Computed values

| Crystal | Symmetry | Case | experimental value | Theory | Remark | Result |
|---|---|---|---|---|---|---|
| Br₂Cl₄Rb₂Zr | No. 87 | - | - | rSCAN | doubtful: it includes the strain energy of another functional's geometry | E_f -2.2 eV/atom |
| antiperovskite Mg₃NSb | - | - | - | r2SCAN+SOC | - | volume 16 A^3/atom |
| CoO₂Se₂Sr₂Zn | No. 156 | - | - | PBEsol+SOC | not the ground state | largest local magnetic moment (spin contribution) 2.315 Bohr magnetons; magnitude of the largest atomic orbital magnetic moment 0.154 Bohr magnetons |
| Cl₄Cu₂Zn | No. 121 | - | - | GGA-PBEsol | - | E_f -0.8 eV/atom |
| Te₃Zr | No. 11 | - | - | r2SCAN+D3(BJ) | - | average DOS within approximately ±0.4 eV of the Fermi level 0.281 states/eV per atom |
| MnNi₅ | No. 65 | sheared by +3.38% between the [100] and [010] axes | - | MEAM (force field) | without LO-TO splitting | highest Γ-point phonon frequency 317 1/cm |
| P₂PdRb₂ | No. 63 | - | - | GGA-PBEsol | doubtful | one-third of the trace of the high-frequency dielectric tensor 7.224; n∞ (orientational average) 2.688 |
| H₅K₂Sc | No. 123 | with the lattice vectors of K₂AlH₅ | - | DD-RSH-CAM | - | theoretical minimum direct band gap 5.247 eV |
| AlLiS₂ | No. 164 | - | - | PET-OMAD-S (machine-learned potential) | - | polycrystalline shear modulus in the Voigt-Reuss-Hill approximation 40.42 GPa; Hill Young's modulus EH 100.1 GPa; c11 157.6 GPa; c12 44.73 GPa; c13 17.02 GPa; c33 115.2 GPa |
| CaS₄Sr₃ | No. 123 | under biaxial strain of +3% in the (100) plane | - | GGA-PBEsol | - | theoretical minimum direct band gap 2.230 eV |
| BaIr₂Sn₂ | No. 139 | - | - | GGA-PBEsol | without LO-TO splitting | highest Γ-point phonon frequency 207 1/cm |
| IrNiSnTi | No. 119 | - | - | DFT-LDA | - | theoretical E_gap 0.0 eV |
| AgAlSSe | No. 24 | - | - | DD-r2SCANH | - | theoretical minimum direct band gap 3.259 eV |
| Al₄InPtY | No. 123 | - | - | r2SCAN meta-GGA | - | calculated density 6.288 g/cm^3; average distance from each atom to its closest neighbor 2.713 Å; unit-cell parameter a 4.380 Å; c 6.976 Å; avg. NN distance at the Pt site (8 neighbors) 2.577 Å |
| CaIn₂Mg | No. 225 | - | - | DFT-LDA | - | polycrystalline shear modulus in the Voigt-Reuss-Hill approximation 21.39 GPa; Hill Young's modulus EH 55.67 GPa; c11 65.84 GPa; c12 37.13 GPa; c44 27.95 GPa; Poisson's ratio (Voigt–Reuss–Hill average) 0.301 |
| HgO | No. 186 | - | HgO (Imm2): volume = 16.13 Å³/atom (diffraction) | GGA-PBEsol | - | volume 17 A^3/atom |
| AlBiO₄ | No. 63 | - | - | evGW0@r2SCAN | - | theoretical E_gap 2.0 eV |
| M-YTaO4 | C2/c | +2% uniaxial strain along [100] | unstrained YTaO4 (C2/c): band gap = 5.0 eV (transmittance) | HSE06 hybrid DFT | - | theoretical minimum direct band gap 5.951 eV; elastic strain energy 3.016 meV atom⁻¹; tension-positive uniaxial stress 3.750 GPa |
| Fe₅W₃ | No. 123 | under 3 GPa pressure | - | r2SCAN meta-GGA | - | volume 13 A^3/atom |
| AgInZn | No. 187 | - | - | HSE06 hybrid DFT | - | E_f 0.1 eV/atom |
| Na2LaBiS4 | P2/m | - | - | GGA-PBEsol | - | E_f -1.3 eV/atom |
| HfMnRu2 | P4/mmm | - | - | HSE06 hybrid DFT | - | lowest zone-center optical phonon frequency (negative if imaginary) 128.8 1/cm |
| Se₄Sn₂Te₂Ti | No. 12 | - | - | SCAN+rVV10 | - | volume 27 A^3/atom |
| C₂CrMoTaV | No. 99 | +1% [110] uniaxial strain | - | PET-OMat-S (machine-learned potential) | - | volume 12 A^3/atom |
| CGe₃ | No. 156 | - | - | DFT-LDA | - | K0 103 GPa |
| Tl2SnZn2Te4 | C2/m | - | - | r2SCAN meta-GGA | - | lowest zone-center optical phonon frequency (negative if imaginary) 25.74 1/cm |
| CsBrF6 | R-3m | - | - | DFT-LDA | - | theoretical E_gap 3.7 eV |
| Cs3LiMoWO8 | P3m1 | - | - | HSE06 hybrid DFT | without LO-TO splitting | highest Γ-point phonon frequency 980 1/cm |
| Au₂Ba₄OS₇Sr | No. 8 | under biaxial strain of +3% in the (100) plane | - | PET-MAD-S 1.6 (machine-learned potential) | - | lowest zone-center optical phonon frequency (negative if imaginary) 45.44 1/cm |
| C₂PTa₄Zn | No. 187 | - | - | r2SCAN meta-GGA | - | calculated density 12.62 g/cm^3; average distance from each atom to its closest neighbor 2.310 Å; unit-cell parameter a 3.212 Å; c 12.43 Å; avg. NN distance at the Zn site (12 neighbors) 3.023 Å |
| BaGa2O4 | I41/a | - | - | SevenNet-l3i5 (machine-learned potential) | - | volume 15 A^3/atom |
| Al₆Co₄NbTa | No. 139 | ε_biax = +1% in the (100) plane, all other strains zero | - | GGA-PBEsol | - | lowest zone-center optical phonon frequency (negative if imaginary) 111.6 1/cm |